compound & symmetry & system & method & remark & result & experimental value \\
\hline
AgRu₅W₄ & C2/m, #12 & - & PET-MAD-S 1.6 (machine-learned potential) & without LO-TO splitting & highest optical phonon frequency at Γ 248 1/cm & - \\
ordered Cd₀.₆Zn₀.₄Te & Cm, #8 & (100) biaxial strain, ε = +1.6% & DFT-r2SCAN & - & lattice parameter along the a axis 14.95 Å; unit-cell edge length b 4.566 Å; unit cell dimension c 11.23 Å; theoretical density 5.569 g/cm3; average nearest-neighbor distance 2.717 Å; min. Zn–1NN distance 2.646 Å & - \\
Ag₂CoLa₄ & C2/m, #12 & under 6 GPa & DFT-PBEsol & - & DOS within ~0.2 eV of E_F 0.931 states/eV per atom & - \\
GeNi & I4/mmm, #139 & - & SCAN & doubtful: it includes the strain energy of another functional's geometry & total energy with respect to the P213 structure -34.68 meV/atom & - \\
O₃SnZn & R32, #155 & - & DFT (LDA) & - & directional harmonic mean hole mass ⟨1/m_h*⟩⁻¹ 1.615 mₑ & - \\
S₂Ta & R3̄m, #166 & - & SevenNet-l3i5 (machine-learned potential) & doubtful: it includes the strain energy of another functional's geometry & ΔH_f -1.02 eV atom⁻¹ & S2Ta (phase not stated): formation enthalpy = -354 kJ/mol, or -1.223 eV/atom (298.15 K) \\
Cu₂NiO₄Sn & P2/m, #10 & magnetic ordering: 90° spiral & DFT-HSE06 & - & magnetization M 0.00 μB/atom & - \\
CsPSr & P4/nmm, #129 & - & DFT-r2SCAN & - & directional harmonic mean hole mass ⟨1/m_h*⟩⁻¹ 1.059 mₑ; G_H 9.06 GPa; Young's modulus E in the Hill approximation 23.72 GPa; elastic modulus C11 40.54 GPa; elastic modulus C12 6.84 GPa & - \\
Zr2InSe4 & P2/m & - & DFT-PBEsol & - & DOS within ~0.2 eV of E_F 0.348 states/eV per atom & - \\
Ca₃CoNb₂O₉ & P3̄m1, #164 & - & DFT-HSE06 & - & maximum atom-resolved spin moment 2.703 μ_B & - \\
delafossite CuInO2 & R-3m & -0.5% uniaxial strain along [1-100] & SevenNet-l3i5+D3(BJ) (machine-learned potential) & - & volume 13.8 Å^3/atom & unstrained CuInO2 (R-3m): volume = 13.60 Å³/atom (diffraction) \\
ordered In₀.₂₅Al₀.₇₅S & P6₃mc, #186 & (0001)-plane biaxial strain: +3%, cell clamped out of plane & HSE06+D3 & doubtful: two programs disagree under rev-vdW-DF2 & strain energy per atom 16.21 meV/atom & - \\
AgCo₃NbNi & Cc, #9 & - & DFT-HSE06 & doubtful: it includes the strain energy of another functional's geometry & total energy with respect to the R3m-ordered phase -1.638 meV/atom & - \\
AgAl₂Co₄Ni & Cmmm, #65 & - & DFT-PBEsol & - & volume 11.8 Å^3/atom & - \\
MgMn₃Te₄ & P4̄3m, #215 & - & DFT-r2SCAN & not the ground state & magnetization M 1.88 μB/atom & - \\
CuInO₆Sn₂ & R3, #146 & - & SCAN+rVV10 & - & computed band gap E_g 0.00 eV & - \\
O₂S & Aea2, #41 & +0.8% [100] uniaxial strain & rev-vdW-DF2 & - & computed direct gap E_g,dir 3.208 eV & - \\
ordered CaTe₀.₈Se₀.₂ & C2/m, #12 & - & SevenNet-l3i5 (machine-learned potential) & - & bulk modulus B_0 36 GPa & - \\
SnReS4 & P3m1 & - & r2SCAN+rVV10 & - & volume 20.4 Å^3/atom & - \\
NNb₂Zr & P4/nmm, #129 & - & HSE12s & - & computed band gap E_g 0.00 eV & - \\
BeZn6Se7 & R3m & - & DFT-HSE06 & - & bulk modulus B_0 64 GPa & - \\
PbSe₄Sn₂Zn & Pmm2, #25 & - & DFT-PBEsol & - & ΔH_f -0.40 eV atom⁻¹ & - \\
Pt₃Se₇TeZr & P3m1, #156 & - & MS1 & - & DOS within ~0.4 eV of E_F 0.208 states/eV per atom & - \\
chalcopyrite AgAlS₂ & I4̄2d, #122 & - & PET-OMAD-S (machine-learned potential) & - & G_H 18.31 GPa; Young's modulus E in the Hill approximation 50.59 GPa; total energy with respect to the Ama2 structure -92.93 meV/atom; Poisson's ratio from the Hill-averaged bulk and shear moduli 0.382; longitudinal acoustic velocity (polycrystalline average) 4.897 km/s; v_t (polycrystal) 2.141 km/s & - \\
CdY₂Zn₂ & P4/mbm, #127 & - & HSEsol & - & computed band gap E_g 0.00 eV & - \\
Cu₂Se₂SiTe & Imm2, #44 & - & DFT-r2SCAN & - & electron effective mass m* 0.26 mₑ & - \\
BaYLiSSe2 & Cmcm & on the lattice of BaScLiSSe2 & DFT-PBEsol & - & electron effective mass m* 0.41 mₑ & - \\
CuNCO & P21/m & -0.75% biaxial strain in the (001) plane & r2SCAN+D3(BJ) & - & volume 12.7 Å^3/atom & - \\
AgGaS2 & P3m1 & on the lattice of AgAlS2 & DFT-HSE06 & - & computed band gap E_g 1.82 eV & unstrained AgGaS2 (I-42d): band gap = 2.56 eV \\
Sc3Ga2Al3P8 & Cmm2 & -0.8% biaxial strain in the (001) plane & DFT (LDA) & - & electron effective mass m* 0.32 mₑ & - \\
Ba3Sc2Cr2As2O5 & I4/mmm & -3% biaxial strain in the (100) plane & r2SCAN-L & - & magnetization M 0.00 μB/atom & - \\
BaCa₂Sn & Cmcm, #63 & (001) biaxial strain, ε = +0.8% & DFT-r2SCAN & - & volume 40.2 Å^3/atom & - \\